DFT (PBE) predicts that ordered Si0.5Ge0.5 (space group Pmma, orthorhombic) (uniaxial strain ∥ [001]: -2.4%, transverse dimensions constant) (remark: without LO-TO splitting) has a top zone-centre optical mode of 480 cm^-1. When Si0.5Ge0.5 (diamond-type random alloy, Fd-3m) is measured, the highest zone-centre phonon is 490 cm⁻¹ (film, 300 K, Raman scattering). SevenNet-0 (machine-learned potential) gives H2NaO2Rb (space group Pm, monoclinic) (biaxial ε∥ = +3%, (001) plane) a ΔE vs. the undeformed cell of 3.737 meV per atom and a direction-averaged in-plane stress σip (positive for tension) of 1.107 GPa. PBE+D3(BJ) predicts that HfSe6Zr2 (space group C2/m, monoclinic) has a formation energy per atom of -1.34 eV per atom. DFT (PBEsol) gives TiRuNi2Si8 (space group P2/m) (at 2 GPa) a mean density of states in a window of roughly ±0.4 eV centred on EF of 0.318 states/eV per atom. HSE06 hybrid DFT gives Mo3S5Se3Ta (space group P3m1, trigonal) (biaxial ε∥ = +1%, (0001) plane) a calculated VBM–CBM gap of 0.00 eV. DFT-LDA gives OZn (biaxial ε∥ = -0.75%, (0001) plane) a calculated Eg^dir of 0.736 eV. Experiment gives unstrained OZn (P63mc) a band gap of 3.4 eV. SevenNet-0 (machine-learned potential) predicts that CaP4Pd4Zr (space group C2/m, monoclinic) (remark: doubtful: it relaxed to a cell whose proportions differ from the given one's by over 8%) has a volume per atom of 16.6 Å3/atom. DFT (PBEsol) predicts that Al4P2AsSb (space group Pmm2) (at 8 GPa) (remark: without LO-TO splitting) has a top zone-centre optical mode of 460 cm^-1. DFT (PBE) predicts that Mg2Cd2S3Se (space group Cmmm) (+1% biaxial strain in the (010) plane) has a ΔE vs. the undeformed cell of 1.424 meV per atom and a direction-averaged in-plane stress σip (positive for tension) of 1.244 GPa. PET-OMAD-S (machine-learned potential) predicts that MnP-type GePt (-2% strain applied along the [010] axis) has a ΔE vs. the undeformed cell of 1.854 meV per atom and an axial stress under uniaxial loading (tensile positive) of -1.816 GPa. PBE+D3(BJ) gives Al2AsBi (space group P-4m2, tetragonal) an arithmetic mean of the Voigt and Reuss shear moduli of 29.50 GPa, a Hill-averaged Young's modulus of 75.22 GPa, an elastic modulus C11 of 103.1 GPa, an elastic modulus C12 of 22.31 GPa, an elastic modulus C13 of 41.88 GPa and an elastic modulus C33 of 82.72 GPa. PET-OMat-S (machine-learned potential) predicts that ScInAl2N4 (space group P2/m) (+1% biaxial strain in the (001) plane) has a volume per atom of 10.5 Å3/atom.